DFT results

## chalcopyrite BeSiAs2
HSE06+D3 results
net magnetic moment: 0.00 μB per atom

## HfTiC2 (R-3m, no. 166)
r2SCAN results
resistivity at 300 K: 13.8 μΩ cm

## Pr4Re6O19 (I23, no. 197)
r2SCAN results
remark: 4f moments left out
net magnetic moment: 0.00 μB per atom

## (110)-oriented BaRu2Ge2 surface (Fddd, no. 70)
r2SCAN results
work function: 3.80 eV

## Al8SbAs7 (F-43m)
r2SCAN results
volume: 23.7 Å³ per atom

## SrZnOS (P6_3mc, no. 186)
Boltzmann equation in r2SCAN results
share of the lattice thermal conductivity that is tunnelling between modes at 300 K by the Boltzmann equation in r2SCAN: 1.34 %
ratio of the best direction's lattice thermal conductivity to the worst's at 300 K by the Boltzmann equation in r2SCAN: 1.19
lattice thermal conductivity in its worst direction at 300 K by the Boltzmann equation in r2SCAN: 5.15 W/(m K)
mean width of the phonons, as a share of their frequency, at 300 K by the Boltzmann equation in r2SCAN: 1.90 %
mean lattice thermal conductivity in r2SCAN at 300 K: 5.82 W/(m K)

## CsNa2Be6(BO3)5 (C2, no. 5)
r2SCAN results
lattice thermal conductivity along a at 300 K by the Boltzmann equation in r2SCAN: 1.45 W/(m K)
lattice thermal conductivity along b at 300 K by the Boltzmann equation in r2SCAN: 1.79 W/(m K)
lattice thermal conductivity along c at 300 K by the Boltzmann equation in r2SCAN: 1.65 W/(m K)
free path beyond which half of the heat is carried at 300 K by the Boltzmann equation in r2SCAN: 1.8 nm
mean lattice thermal conductivity with one isotope of each element at 300 K by the Boltzmann equation in r2SCAN: 1.69 W/(m K)
share of the heat-carrying phonons' scattering that is by four-phonon collisions at 300 K by the Boltzmann equation in r2SCAN: 19.8 %

## Sc7Ge2Te2 (Imm2, no. 44)
r2SCAN results
bulk modulus: 76 GPa

## Ga4TeSe3 (Cm, no. 8)
r2SCAN+rVV10 results
bulk modulus: 30 GPa

## La4BiSe3 (R-3m, no. 166)
r2SCAN results
net magnetic moment: 0.00 μB per atom

## BeTe (F-43m, no. 216)
r2SCAN results
remark: without LO-TO splitting
highest zone-center phonon frequency: 455 cm⁻¹
experiment: BeTe (F-43m): highest zone-centre phonon = 461 cm⁻¹ (film, Raman scattering)

## Rb2Sb4S7 (P-1, no. 2)
HSE06+D3 results
volume: 28.6 Å³ per atom
experiment: Rb2Sb4S7 (P21/c): volume = 28.39 Å³/atom (diffraction)

## YCu4Si2 (P42/mnm), (210) surface
r2SCAN results
work function: 3.62 eV

## Bi6Zn2Ru8O27 (C2)
r2SCAN results
largest atomic moment: 0.99 μB
magnetisation: 0.00 T
size of the spin polarisation at Fermi level: 55 %

## Zr2Ni (I4/mmm)
r2SCAN results
density: 7.20 g/cm³
energy above competing phases: 69 meV/atom
cohesive energy: 5.56 eV/atom
states at Fermi level: 0.70 per eV per atom
experiment: Zr2Ni (I4/mcm): density = 7.234 g/cm³ (single crystal, 293 K)

## Co2Ga2Ge (P-3m1, no. 164)
r2SCAN results
phonon-limited resistivity at 300 K along the best direction: 11.39 μΩ cm

## SrY2Si3O10 (P-1, no. 2)
r2SCAN+rVV10 results
net magnetic moment: 0.00 μB per atom

## MgBe2Te3 (Cc)
Boltzmann equation in r2SCAN results
share of the lattice thermal conductivity that is tunnelling between modes in r2SCAN at 300 K: 0.77 %
ratio of the best direction's lattice thermal conductivity to the worst's at 300 K by the Boltzmann equation in r2SCAN: 1.08
lattice thermal conductivity in its worst direction at 300 K by the Boltzmann equation in r2SCAN: 14.65 W/(m K)
mean width of the phonons, as a share of their frequency, in r2SCAN at 300 K: 0.6 %
mean lattice thermal conductivity at 300 K by the Boltzmann equation in r2SCAN: 15.30 W/(m K)

## Pt2Te (P63/mmc)
r2SCAN+rVV10 results
density: 14.83 g/cm³
energy above competing phases: 66 meV/atom
cohesive energy: 5.10 eV/atom
states at Fermi level: 0.49 per eV per atom

## PrMg2Rh (Cmcm, no. 63)
isotropic Eliashberg theory in r2SCAN results
superconducting temperature by isotropic Eliashberg theory in r2SCAN, with any correction for spin-orbit coupling: 1.0 K

## (100)-oriented CuMnGaS3 surface (Cm, no. 8)
r2SCAN results
remark: may be polar
surface energy: 0.66 J/m²

## wurtzite MgTe
DD-RSH-CAM with spin-orbit coupling results
calculated excess of the least direct gap over the band gap by DD-RSH-CAM: 0.00 eV

## Ca2Ta2O7 (C2/m, no. 12)
r2SCAN results
static dielectric constant: 9.3
experiment: Ca2Ta2O7 (monoclinic weberite polytype): static permittivity = 22.6 (ceramic, microwave frequency, corrected for porosity)

## Fe3Co4Ga (P4/mmm)
r2SCAN results
formation energy: -0.24 eV per atom